γ-Si3N4 in Fd-3m, +3% biaxial strain in the (111) plane, other dimensions held | non-SCC DFTB (tight binding) (remark: without LO-TO splitting) | maximum zone-center phonon frequency (no LO-TO splitting) 736 cm⁻¹; vs experimental value: unstrained Si3N4 (P63/m): highest zone-centre phonon 1047 cm⁻¹ (Raman)
Ba2 La1 Nb1 O6 in R3̄ | r2SCAN (remark: without LO-TO splitting) | maximum zone-center phonon frequency (no LO-TO splitting) 765 cm⁻¹
Co1 Ni2 Y3 in P4/mmm | HSE06 (remark: without LO-TO splitting) | maximum zone-center phonon frequency (no LO-TO splitting) 172 cm⁻¹
YPtP in P-6m2 | r2SCAN (remark: without LO-TO splitting) | maximum zone-center phonon frequency (no LO-TO splitting) 317 cm⁻¹